Simulation summary

| formula | symmetry | case | measured | functional | remark | result |
|---|---|---|---|---|---|---|
| mullite-type Fe₄Bi₂O₉ | - | - | ordered moment = 3.52 μB (single crystal, for Fe, 15 K, single-crystal neutron diffraction) | r²SCAN | not the ground state | largest local spin magnetic moment μ_spin 4.079 μB |
| CuInAl4O8 | F-43m | neutral F interstitial, 28-atom cell | - | SOGGA11-X | - | cell spin magnetic moment 1 μB; largest local spin magnetic moment μ_spin 0.811 μB |
| Au₂Pt(0001) | P3̄m1, trigonal | 14.1 Å thick film | - | EAM (force field) | - | E_surf 0.21 J/m2 |
| ZnIn2Se4 | - | Cu substituting for Zn in a sheet, 1 in 4 | - | r²SCAN+D3(BJ) | doubtful | workfunction 6.51 eV |
| PbO₂(100) | Pnma, orthorhombic | 4.1 Å thick film | - | GGA-PBEsol | - | electron affinity χ 6.79 eV |
| BiLaO₂Se(010) | P2₁/m, monoclinic | 4.1 Å thick film | - | HSE | - | electron affinity χ 1.82 eV |
| Y8Zn2In | C2/m | (110) surface, 14.4 Å film | - | GGA-PBEsol | - | density of states N(E) averaged over approximately E_F ± 0.2 eV 1.179 states/eV per atom |
| SnHf₂Sb₃ | P4̄m2, tetragonal | neutral interstitial C (Cᵢ), 24 atoms per supercell, pure elements as reference | - | r²SCAN | - | ΔE_f 1.48 eV |
| AgIrMoW | - | (001)-oriented slab, thickness: approx. 10 Å, indexing: ordered cell, substitution: Ta for outermost Mo | - | rev-vdW-DF2 | - | workfunction 4.19 eV |
| NiPrON | Pmmm, orthorhombic | - | - | HSE | - | net spin moment 0.49 μ_B/atom |
| ordered HfS₀.₂₅Se₁.₇₅ | Pm, monoclinic | neutral native Hf interstitial (Hfᵢ), 24 atoms per supercell, pure elements as reference | - | HSE06+D3(BJ) | doubtful: it includes the strain energy of another functional's geometry | ΔE_f -0.92 eV |
| InCa₄Sb | P4/mmm, tetragonal | neutral Sb-on-Ca antisite defect (Sb_Ca), 24 atoms per supercell, pure elements as reference | - | r²SCAN | - | ΔE_f 0.45 eV |
| BeO(0001) | P6₃/m, hexagonal | 4.1 Å thick film | - | GGA-PBEsol | - | E_surf 1.34 J/m2 |
| Ni₃Te₂Se₄ | C2/m, monoclinic | - | - | SevenNet-l3i5 (machine-learned potential) | - | lowest ω_opt(Γ) (< 0 if imaginary) 51.83 cm-1 |
| Al2TeSe4 | I4/m | (101) surface, 9.7 Å film | - | HSE | - | average nearest-neighbor distance 2.386 angstrom; slab thickness d between the centres of the outermost atoms 8.830 angstrom; shortest interatomic distance d_min 2.315 angstrom |
| LaYSc6 | P-6m2 | - | - | LDA | - | density of states N(E) averaged over approximately E_F ± 0.4 eV 1.760 states/eV per atom |